DFT results

Within HSE, monoclinic InGaAl2BAs5 in Cm is found to have an average first-shell bond length around the As site of 2.399 angstrom. tetragonal Na2H4ScO4Cl in P4/nmm was studied in HSE, where its computed lowest direct band-gap energy E_dir equals 6.301 eV. Within HSE, Cu3AsSe4 in P-43m is found to have an electronic density of states near the Fermi level (within about 0.2 eV) of 0.139 states/eV per atom. Within SevenNet-0 (machine-learned potential), monoclinic Cu2GeS3 is found to have a mean atomic volume of 19 Å^3/atom. orthorhombic intermetallic Pt3Ag5 in Cmmm was studied in r²SCAN, where its unit-cell edge length a equals 7.963 angstrom, its b equals 8.276 angstrom, its length of lattice vector c equals 3.979 angstrom, its calculated density equals 14.24 g/cm3, its ⟨dNN⟩ equals 2.800 angstrom and its shortest Pt–neighbor distance in the first coordination shell equals 2.764 angstrom. triclinic InGaAl10N10As2 in P1 (+3% uniaxial strain along [100]) was studied in MACE-MPA-0 (machine-learned potential), where its mean atomic volume equals 13 Å^3/atom. monoclinic copper silver bismuth fluoride CuAgBiF8 in Cm (-0.75% uniaxial strain along [100]) was studied in GGA-PBEsol, where its net magnetization equals 0.1 μB/atom. monoclinic iron manganese selenide FeMnSe3 in P21/m was studied in r²SCAN (remark: doubtful: it includes the strain energy of another functional's geometry), where its formation energy equals -0.4 eV per atom. Within r²SCAN, GdCoPb5 in P4/mmm is found to have a net magnetization of 1.2 μB/atom. InSe in I4/mmm was studied in r²SCAN, where its unit-cell edge length a equals 4.174 angstrom, its length of lattice vector c equals 11.51 angstrom, its calculated density equals 6.419 g/cm3, its ⟨dNN⟩ equals 2.648 angstrom, its shortest In–neighbor distance in the first coordination shell equals 2.648 angstrom and its longest In bond length in the first coordination shell equals 2.965 angstrom. Measurements on InSe (rhombohedral, R3m) find a density of 5.59 g/cm³. YbGa2Al2 in I4/mmm was studied in revTPSS, where its mean atomic volume equals 19 Å^3/atom. trigonal HfPt2SSe5 in P3m1 was studied in r²SCAN-L (remark: doubtful: it includes the strain energy of another functional's geometry), where its formation energy equals -0.8 eV per atom. triclinic C7H16F3NO3S in P-1 was studied in r²SCAN+rVV10 (remark: doubtful: the cell isn't fully relaxed), where its mean atomic volume equals 9 Å^3/atom. Measurements on it find a volume of 10.01 Å³/atom (173 K, diffraction). Within TASK, tetragonal Bi2Sb4O8BrCl in I4/mmm (on the lattice of In2Sb4O8BrCl) is found to have a mh* (harmonic average over directions) of 0.630 m0. hexagonal vanadium scandium oxide VScO3 in P63/mmc was studied in r²SCAN, where its maximum local spin moment equals 1.909 Bohr magnetons and its median optical transition energy equals 7.006 eV. Within BEEF-vdW, C4H20Cl6Ir2O6 in P-1 (-3% uniaxial strain along [100]) is found to have a computed band gap of 2.1 eV.